{"formula": "NaTlI4", "sg": "F222", "xc": "PBE", "heat of formation [eV/atom]": -0.59}
{"formula": "Cr2O(PO4)", "sg": "C2/c", "xc": "r²SCAN+U", "maximum altermagnetic splitting ΔE_max [eV]": 0.10, "average altermagnetic spin splitting [eV]": 0.034, "energy gain of the most stable altermagnetic configuration over the lowest non-altermagnetic one [meV per magnetic atom]": 4.4}
{"formula": "Na4FeO2F3", "sg": "P-3m1", "xc": "r²SCAN+U", "heat of formation [eV/atom]": -2.47}
{"formula": "RbZn2Sb2", "sg": "I4/mmm", "xc": "PBEsol with the coupling to phonons", "Sommerfeld coefficient [mJ/(mol K²)]": 3.45}
{"formula": "CuNbN2", "sg": "C2/m", "xc": "r²SCAN+rVV10", "density ρ [g/cm³]": 6.23, "cohesive energy per atom [eV/atom]": 5.74}
{"formula": "TaMo2O6", "sg": "Pc", "xc": "r²SCAN+U", "total magnetic moment per atom [μB/atom]": 0.00}
{"formula": "Sn2P2S6", "sg": "P-1", "xc": "r²SCAN+rVV10", "heat of formation [eV/atom]": -0.41}
{"formula": "SrPdSn3", "sg": "I4mm", "xc": "r2SCAN", "total magnetic moment per atom [μB/atom]": 0.00}
{"formula": "BaSr2Zn3Si3", "sg": "P-6m2", "xc": "r2SCAN", "average volume per atom [Å³ per atom]": 24.9}
{"formula": "RbPF6", "sg": "Fm-3m", "xc": "r2SCAN", "average volume per atom [Å³ per atom]": 21.6}
{"formula": "Cs3Mo2F9", "sg": "P6_3/mmc", "xc": "r²SCAN+U", "total magnetic moment per atom [μB/atom]": 0.00}
{"formula": "Mg2CrRuO6", "sg": "R3", "xc": "r2SCAN", "density ρ [g/cm³]": 4.84, "energy relative to competing phases [meV/atom]": 22, "cohesive energy per atom [eV/atom]": 5.22}
{"formula": "KLi2Fe6Ge4", "sg": "P6/mmm", "xc": "r2SCAN", "density ρ [g/cm³]": 5.51, "cohesive energy per atom [eV/atom]": 3.47, "DOS at EF [per eV per atom]": 0.252}
{"formula": "LiCaN", "sg": "P6_3/mmc", "xc": "r2SCAN", "density ρ [g/cm³]": 2.78, "energy relative to competing phases [meV/atom]": 79, "cohesive energy per atom [eV/atom]": 3.51}
{"formula": "Cs4NiO2Br3", "sg": "P-1", "xc": "r2SCAN", "heat of formation [eV/atom]": -1.69}
{"formula": "La2Mo5N9", "sg": "P4/mmm", "xc": "r2SCAN", "bulk modulus B [GPa]": 250}
{"formula": "YScS3", "sg": "Pnma", "xc": "r²SCAN+rVV10", "calculated direct gap Eg^dir [eV]": 2.23}
{"formula": "Nb2I5Cl", "sg": "P-1", "xc": "r²SCAN+rVV10", "average volume per atom [Å³ per atom]": 31.8}
{"formula": "Cs2NaTaTe4", "sg": "I-4", "xc": "r²SCAN+rVV10", "calculated direct gap Eg^dir [eV]": 1.80}
{"formula": "KCoSi2O6", "sg": "C2/c", "xc": "r2SCAN", "total magnetic moment per atom [μB/atom]": 0.00}
{"formula": "Zn2Si2AsP3", "sg": "C2", "xc": "an optimally tuned hybrid (PBE-based, with a spin-orbit correction)", "calculated direct–fundamental bandgap difference (optimally tuned hybrid functional) [eV]": 0.00}
{"formula": "CaZn2N2", "sg": "P-3m1", "expt.": "band gap = 1.9 eV (crystalline CaZn2N2, powder, 300 K, optical absorption)", "xc": "HSE06", "calculated direct gap Eg^dir [eV]": 1.89}
{"formula": "NpSeS", "sg": "Cmcm", "xc": "r2SCAN", "average volume per atom [Å³ per atom]": 24.1}
{"formula": "WMoO6", "sg": "P2_1/c", "xc": "r²SCAN+U", "bulk modulus B [GPa]": 40}